Simulation summary

* tetragonal NiCu$_2$ in I4/mmm: DFT (PBE) mean Fermi velocity ⟨v$_F$⟩ 4.505 10⁵ m/s
* La2FeGaO6 in R-3, on the lattice of La2FeAlO6: DFT (PBE) average nearest-neighbor distance 2.058 angstrom, average distance from the Ga site to its 6 nearest neighbors 1.973 angstrom
* monoclinic ordered CdS$_{0.8}$Se$_{0.2}$ in Cm, +1% biaxial strain in the (010) plane: Stillinger-Weber (force field) E(ε) − E(0) 2.151 meV/atom, average in-plane normal stress (+ tensile, − compressive) 1.294 GPa
* orthorhombic ordered Na$_{0.5}$Li$_{0.5}$TaS$_3$ in Cmmm: MACE-MPA-0 (machine-learned potential) (remark: without LO-TO splitting) highest optical phonon frequency at Γ 402 cm-1
* trigonal CaGaSnH in P3m1: hybrid DFT (HSE06) calculated direct band gap 1.413 eV
* MgZn2S2Se in P3m1, +3% biaxial strain in the (0001) plane: PET-OMAD-S+D3(BJ) (machine-learned potential) E(ε) − E(0) 14.41 meV/atom, average in-plane normal stress (+ tensile, − compressive) 3.602 GPa
* cubic CaCu$_3$Mn$_4$O$_{12}$ in Im-3: PBE+U magnetic moment 0.74 μ_B/atom
* tetragonal TiZn$_2$ in I4/mmm: DFT (r2SCAN) (remark: doubtful: it includes the strain energy of another functional's geometry) E$_f$ -0.20 eV/atom
* monoclinic PbGe$_2$SiO$_8$ in C2, +1% uniaxial strain along [100], other dimensions held: DFT (PBE) E(ε) − E(0) -0.027 meV/atom, stress along the uniaxial loading direction (positive for tension) 0.232 GPa
* monoclinic ordered Zr$_{0.5}$Ti$_{0.5}$SnS$_4$ in P2/m, -0.8% biaxial strain in the (001) plane: PBE+D3(BJ) unit-cell edge length a 6.278 angstrom, unit-cell edge length b 3.556 angstrom, c 11.38 angstrom, theoretical density 4.141 g cm⁻³, average nearest-neighbor distance 2.506 angstrom, shortest S–neighbor distance in the first coordination shell 2.449 angstrom
* rhombohedral Mg$_2$CdHg$_3$O$_6$ in R3: hybrid DFT (HSE06) calculated direct band gap 0.726 eV
* orthorhombic LiFe$_5$F$_{12}$ in Cmmm: PBE+U maximum local spin moment 4.150 μB
* B1 ZrN, +1.5% uniaxial strain along [001]: DFT (r2SCAN) mean atomic volume 12.2 Å³/atom; vs observed: unstrained ZrN (Fm-3m): volume 11.99 Å³/atom (diffraction)
* cubic CTiO$_4$ in F-43m: DFT (PBEsol) static dielectric constant κ 7.8
* tetragonal TiVC$_2$ in P4/mmm: DFT (PBE) density of states within about 0.4 eV of the Fermi energy 0.430 states/eV per atom, energy difference ΔE with respect to the R-3m ordered configuration 22.95 meV/atom
* tetragonal ordered CsI$_{0.5}$Br$_{0.5}$ in P4/mmm: PBE+D3 elastic modulus C$_{33}$ 23.76 GPa, elastic modulus C$_{44}$ 5.60 GPa
* monoclinic MnI$_2$ in C2/m, +3.6% uniaxial strain along [010]: DFT-LDA maximum local spin moment 4.178 μB, E(ε) − E(0) 5.846 meV/atom, stress along the uniaxial loading direction (positive for tension) 1.631 GPa; vs observed: unstrained MnI2 (CdI2 type, P-3m1): ordered moment 4.6 μB (for Mn, helimagnetic phase)
* h-BN in P6$_3$/mmc, +1% uniaxial strain along [0001]: r2SCAN+rVV10 electron effective mass m* 0.55 mₑ
* cubic Tl$_2$TeCl$_6$ in Fm-3m, +1% uniaxial strain along [001]: DFT-LDA calculated energy band gap 2.12 eV
* NaMgAs in P4/nmm, -0.75% uniaxial strain along [001]: DFT (PBE) calculated energy band gap 0.99 eV
* monoclinic ordered In$_{0.75}$Ga$_{0.25}$P in Cm: DFT (PBE) calculated energy band gap 0.49 eV; vs observed: In0.75Ga0.25P (P63mc): band gap 1.6 eV (nanostructure, 10 K, photoluminescence assigned to band-to-band emission)
* monoclinic Sc$_4$InAlN$_6$ in C2/m, +2% uniaxial strain along [001]: DFT (PBE) mean atomic volume 11.4 Å³/atom
* high quartz (SiO$_2$), +1.5% uniaxial strain along [1-100], other dimensions held: DFT (r2SCAN) average nearest-neighbor distance 1.614 angstrom, shortest O–neighbor distance in the first coordination shell 1.612 angstrom, longest O–X distance (X = first-shell neighbor) 1.615 angstrom
* rock-salt SrSe in Fm-3m: HSE06@PBE calculated energy band gap 3.16 eV; vs observed: band gap 3.81 eV (single crystal, optical spectra)
* monoclinic Mn$_3$GeO$_4$ in Cm, +2% uniaxial strain along [010]: rev-vdW-DF2 magnetic moment 1.67 μ_B/atom
* rhombohedral Ba$_2$Au$_3$Sb$_3$O$_8$ in R32, at 7.5 GPa: PBE+rVV10L density of states within about 0.4 eV of the Fermi energy 0.353 states/eV per atom
* trigonal AgAlS$_2$ in P3m1, +1% uniaxial strain along [1-100]: AM05 E(ε) − E(0) 0.549 meV/atom, stress along the uniaxial loading direction (positive for tension) 1.014 GPa
* CoPtAl5 in Cm, on the lattice of CoNiAl5: DFT (r2SCAN) calculated energy band gap 0.00 eV
* monoclinic ordered Si$_{0.5}$Ge$_{0.5}$O$_2$ in P2$_1$, -3% biaxial strain in the (001) plane: DFT (PBE) E(ε) − E(0) 4.188 meV/atom, average in-plane normal stress (+ tensile, − compressive) -1.340 GPa
* wurtzite ZnO in P63mc: DFT-LDA orientationally averaged effective hole mass (harmonic average) 0.438 mₑ; vs observed: hole mass 0.6 m_e (wurtzite, 298 K)
* ScInGa2O6 in R3, +1.5% biaxial strain in the (0001) plane, other dimensions held: DFT (PBE) average nearest-neighbor distance 2.024 angstrom, shortest Sc–neighbor distance in the first coordination shell 2.089 angstrom, longest Sc–X distance (X = first-shell neighbor) 2.240 angstrom
* tetragonal Ba$_2$FeNbO$_6$ in P4/mmm: CHGNet 0.3.0 (machine-learned potential) lowest zone-centre optic mode frequency (negative when imaginary) -142.0 cm-1